## BaSc2Te4O12 (P-1), -2.4% [100] uniaxial strain
DFT (PBEsol) results
onset of strong absorption (10 per μm): 3.702 eV
reflectance at 589 nm: 14.75 %
refractive index at 589 nm: 2.247
extinction coefficient at 589 nm: 0.000
refractive index at 193 nm: 1.972
extinction coefficient at 193 nm: 1.384

## Ag3PO4 (P-43n), uniaxial strain ∥ [001]: +1.6%, transverse dimensions constant
sX-LDA results
onset of strong absorption (10 per μm): 4.908 eV
reflectance at 589 nm: 10.10 %
refractive index at 589 nm: 1.931
extinction coefficient at 589 nm: 0.023
refractive index at 193 nm: 2.321
extinction coefficient at 193 nm: 0.523
observed: unstrained Ag3PO4 (P-43n): refractive index = 1.975 (powder, at 589 nm, grain immersion in index oils)

## LiAgAl2Sn2Se8 (Imm2), +1.5% [001] uniaxial strain
hybrid DFT (HSE06) results
onset of strong absorption (10 per μm): 2.812 eV
reflectance at 589 nm: 24.16 %
refractive index at 589 nm: 2.874
extinction coefficient at 589 nm: 0.386
refractive index at 193 nm: 2.268
extinction coefficient at 193 nm: 2.388

## In2TeO6 (Cmce)
DFT (r2SCAN) results
onset of strong absorption (10 per μm): 3.265 eV
reflectance at 589 nm: 15.24 %
refractive index at 589 nm: 2.271
extinction coefficient at 589 nm: 0.134
refractive index at 193 nm: 2.075
extinction coefficient at 193 nm: 0.636

## Pb2HfSnO6 (P4/mmm)
DD-r2SCANH results
onset of strong absorption (10 per μm): 4.806 eV
reflectance at 589 nm: 15.80 %
refractive index at 589 nm: 2.319
extinction coefficient at 589 nm: 0.000
refractive index at 193 nm: 2.495
extinction coefficient at 193 nm: 1.570

## Li4CdN2 (C2/m), biaxial ε∥ = +2.4%, (0001) plane
DFT (r2SCAN) results
onset of strong absorption (10 per μm): 2.263 eV
reflectance at 589 nm: 28.01 %
refractive index at 589 nm: 3.230
refractive index at 193 nm: 1.430
extinction coefficient at 193 nm: 1.118

## Li9NSe3 (Pm-3m), keeping the Li9NS3 lattice
DFT (r2SCAN) results
onset of strong absorption (10 per μm): 4.700 eV
reflectance at 589 nm: 14.99 %
refractive index at 589 nm: 2.264
extinction coefficient at 589 nm: 0.000
refractive index at 193 nm: 2.520
extinction coefficient at 193 nm: 1.733

## BeZrIrAl (F-43m)
DFT (PBEsol) results
onset of strong absorption (10 per μm): 1.362 eV
reflectance at 589 nm: 54.94 %
refractive index at 589 nm: 6.008
extinction coefficient at 589 nm: 2.055
refractive index at 193 nm: 1.994
extinction coefficient at 193 nm: 2.699

## ZnO (P3m1), -1.2% [11-20] uniaxial strain
DD-RSH-CAM results
onset of strong absorption (10 per μm): 3.421 eV
reflectance at 589 nm: 9.715 %
refractive index at 589 nm: 1.906
extinction coefficient at 589 nm: 0.000
refractive index at 193 nm: 1.847
extinction coefficient at 193 nm: 0.327
observed: unstrained ZnO (zincite, P63mc): refractive index = 2.013 (at 589 nm)

## Ni2In-type SrF2, under 3 GPa
DFT (r2SCAN) results
onset of strong absorption (10 per μm): 8.408 eV
reflectance at 589 nm: 4.911 %
refractive index at 589 nm: 1.569
extinction coefficient at 589 nm: 0.000
refractive index at 193 nm: 1.696
extinction coefficient at 193 nm: 0.000
observed: SrF2 (Fm-3m) at ambient pressure: refractive index = 1.429 (at 2000 nm)

## Sn3Pb5O8 (I4mm)
DFT (r2SCAN) results
remark: doubtful
onset of strong absorption (10 per μm): 3.010 eV

## Ca2AgCuS2F2 (P-4m2), on the lattice of Sr2AgCuS2F2
evGW0@r2SCAN results
onset of strong absorption (10 per μm): 4.007 eV
reflectance at 589 nm: 17.51 %
refractive index at 589 nm: 2.435
extinction coefficient at 589 nm: 0.095
refractive index at 193 nm: 1.868
extinction coefficient at 193 nm: 1.396

## CaWO4 (I41/a)
DFT (PBEsol) results
onset of strong absorption (10 per μm): 4.429 eV
reflectance at 589 nm: 15.07 %
refractive index at 589 nm: 2.269
extinction coefficient at 589 nm: 0.000
refractive index at 193 nm: 2.227
observed: refractive index = 1.918 (scheelite, at 589 nm)

## Cu2HgSiS4 (I-42m)
DFT (PBEsol) results
onset of strong absorption (10 per μm): 1.795 eV
reflectance at 589 nm: 29.75 %
refractive index at 589 nm: 3.186
extinction coefficient at 589 nm: 0.787
refractive index at 193 nm: 2.256
extinction coefficient at 193 nm: 1.696

## Cu2InAlSe4 (C2)
DFT (r2SCAN) results
onset of strong absorption (10 per μm): 1.909 eV
reflectance at 589 nm: 31.44 %
refractive index at 589 nm: 3.303
extinction coefficient at 589 nm: 0.868
refractive index at 193 nm: 2.539
extinction coefficient at 193 nm: 1.865

## CuF3 (C2/m), sheared by +1.5% between the [010] and [001] axes
rev-vdW-DF2 results
onset of strong absorption (10 per μm): 1.637 eV
reflectance at 589 nm: 23.71 %
refractive index at 589 nm: 2.601
extinction coefficient at 589 nm: 0.818
refractive index at 193 nm: 1.045
extinction coefficient at 193 nm: 0.000